ZrGeO4 [Cmmm], +0.8% biaxial strain in the (010) plane / DFT-HSE06 / theoretical smallest direct gap: 3.022 eV / energy relative to the unstrained cell: 2.851 meV/atom / mean in-plane stress, positive in tension: 5.361 GPa
MgCdGe2As4 [I-4] / rMGGAC / theoretical smallest direct gap: 1.590 eV
GaBP2 [P-4m2], -1.2% biaxial strain in the (110) plane / DFT-PBEsol / theoretical smallest direct gap: 0.503 eV
RbC2O2 [C2/m] / DFT-HSE06 / theoretical smallest direct gap: 4.356 eV
Mg3SSe2 [Immm], +2% biaxial strain in the (001) plane, other dimensions held / DFT-HSE06 / theoretical smallest direct gap: 2.911 eV
beta-Si3N4 [P63/m] / BEEF-vdW / theoretical smallest direct gap: 4.709 eV [experiment: Si3N4 (Fd-3m): band gap = 5.05 eV]
BaPbSe2 [R-3m] / DFT (LDA) / theoretical smallest direct gap: 1.444 eV
NaLiCd2I6 [Cm] / DFT-HSE06 / theoretical smallest direct gap: 3.305 eV
BaCuAs [P-6m2] / DFT-r2SCAN / theoretical smallest direct gap: 0.893 eV
Cs4TlI4Cl [I4], +1.6% uniaxial strain along [100] / DFT-HSE06 / theoretical smallest direct gap: 4.701 eV / energy relative to the unstrained cell: 0.632 meV/atom / uniaxial stress, positive in tension: 0.231 GPa
BaSr2Hf3O9 [P4/mmm] / PBE0-1/3 / theoretical smallest direct gap: 7.111 eV
MgZnO2 [P3m1], +4.5% uniaxial strain along [0001] / DFT-r2SCAN / theoretical smallest direct gap: 2.194 eV [experiment: MgZnO2 (alloy, P63mc): band gap = 4.5 eV (film)]
wolframite-type InVO4, -0.75% biaxial strain in the (100) plane / DFT-HSE06 / theoretical smallest direct gap: 3.089 eV
BaTa2O6 [C2/m] / DD-r²SCANH / theoretical smallest direct gap: 6.979 eV [experiment: BaTa2O6 (tetragonal, P4/mbm): band gap = 3.8 eV]
Y4Cu4O4SSe3 [P4mm] / DFT-HSE06 / theoretical smallest direct gap: 2.667 eV
SnSi2 [I-4m2], -2% biaxial strain in the (001) plane / DFT-HSE06 / theoretical smallest direct gap: 0.902 eV
BaBe2As2 [I4/mmm], on the lattice of BaBe2P2 / SCAN / theoretical smallest direct gap: 0.245 eV
VCoSi [F-43m], +0.8% biaxial strain in the (001) plane / DFT-r2SCAN / theoretical smallest direct gap: 1.284 eV
Zn2Ge2P2SbAs [P1], +0.8% biaxial strain in the (001) plane / DD-RSH-CAM+SOC / theoretical smallest direct gap: 1.028 eV
In4GaP4As [I-4m2], at 1 GPa / vdW-DF3-opt2 / theoretical smallest direct gap: 0.361 eV
Bi2Se2Te [R3m] / B1WC / theoretical smallest direct gap: 0.863 eV [experiment: Bi2Se2Te (alloy, R-3m): band gap = 0.25 eV (ARPES at 10-80 K)]
NaCaP [P-62m] / DFT-PBEsol / theoretical smallest direct gap: 1.275 eV
In2AlPAs2 [P3m1] / mBEEF / theoretical smallest direct gap: 1.008 eV
ZnPbP2 [P-4m2] / LC-ωPBE (remark: doubtful) / theoretical smallest direct gap: 4.508 eV